AlGaInSb3 (No. 3), substitutional Tl impurity at the Ga site, 1 of 4 replaced by r²SCAN → lattice constant a 6.335 Å, lattice constant b 6.343 Å, lattice constant c 9.983 Å, mean distance from the doped site to its 4 nearest neighbours 2.854 Å, change in volume per atom 2.117 %
SnHgTl2Se4 (No. 121) by HSE → lattice constant a 8.197 Å, lattice constant c 6.990 Å; vs expt.: a = 8.041, c = 6.885 Å
SnCdCu2SeTe3 (No. 8), substitutional Hg impurity at the Cu site, 1 of 8 replaced by r²SCAN → lattice constant a 8.804 Å, lattice constant b 8.760 Å, lattice constant c 7.548 Å, mean distance from the doped site to its 4 nearest neighbours 2.802 Å, change in volume per atom 2.904 %
Ru3LaBa4O12 (No. 12), substitutional Mn impurity at the Ru site (site 1 of 2), 1 of 6 replaced by r²SCAN → lattice constant a 10.26 Å, lattice constant b 5.919 Å, lattice constant c 10.73 Å, mean distance from the doped site to its 6 nearest neighbours 1.930 Å, change in volume per atom -0.412 %
Mn4MgO8 (No. 5), substitutional S impurity at the O site (site 4 of 4), 1 of 16 replaced by GGA-PBEsol → lattice constant a 10.23 Å, lattice constant b 5.556 Å, lattice constant c 6.436 Å, mean distance from the doped site to its 4 nearest neighbours 2.414 Å, change in volume per atom 9.707 %
ScZn2Ga (P4/mmm) by r²SCAN → lattice constant a 4.002 Å, lattice constant c 4.104 Å
Ta2O5 (Pmmn), As substituting for O (site 1 of 3), 2.5% As by r²SCAN → lattice constant a 3.828 Å, lattice constant b 13.28 Å, lattice constant c 3.876 Å, mean distance from the doped site to its 2 nearest neighbours 2.394 Å, change in volume per atom 1.853 %
VCu3SSe3 (No. 160) by HSE → lattice constant a 7.853 Å, lattice constant c 9.917 Å, density 4.802 g/cm³, mean distance to the nearest neighbour 2.274 Å, mean distance from Se to its 4 nearest neighbours 2.395 Å
FeMnZrHf (No. 216) by GGA-PBEsol → lattice constant a 6.239 Å
hexagonal zirconium monoxide, substitutional Sc impurity at the Zr site (6-fold site), 5.56% Sc-doped by r²SCAN → lattice constant a 5.302 Å, lattice constant c 3.159 Å, mean distance from the doped site to its 6 nearest neighbours 2.245 Å, change in volume per atom -0.401 %
Al5Ga (No. 164), substitutional Pb impurity at the Ga site, 1 of 4 replaced by r²SCAN → lattice constant a 2.890 Å, lattice constant c 13.97 Å, mean distance from the doped site to its 12 nearest neighbours 2.963 Å, change in volume per atom 4.817 %
VAgSrO4 (No. 11) by GGA-PBEsol → lattice constant a 5.674 Å, lattice constant b 6.155 Å, lattice constant c 6.606 Å
NiFe3 (No. 10), substitutional Co impurity at the Fe site (8-fold site), 16.7% Co-doped by r²SCAN → lattice constant a 2.459 Å, lattice constant b 4.002 Å, lattice constant c 4.721 Å, mean distance from the doped site to its 8 nearest neighbours 2.446 Å, change in volume per atom -0.531 %
Zn3MgBa2Si4 (No. 115), substitutional In impurity at the Zn site (4-fold site), 1 of 12 replaced by r²SCAN → lattice constant a 4.469 Å, lattice constant c 10.82 Å, mean distance from the doped site to its 4 nearest neighbours 2.763 Å, change in volume per atom 1.153 %
Ti3Mn8Al (P3m1), Zr substituting for Ti (next to 3 Al, 12 Mn and 1 Ti), 1 in 9 by r²SCAN → lattice constant a 4.697 Å, lattice constant c 7.756 Å, mean distance from the doped site to its 16 nearest neighbours 2.833 Å, change in volume per atom 1.239 %
Sn4AuSb3 (No. 31) by GGA-PBEsol → lattice constant a 9.171 Å, lattice constant b 7.953 Å, lattice constant c 7.554 Å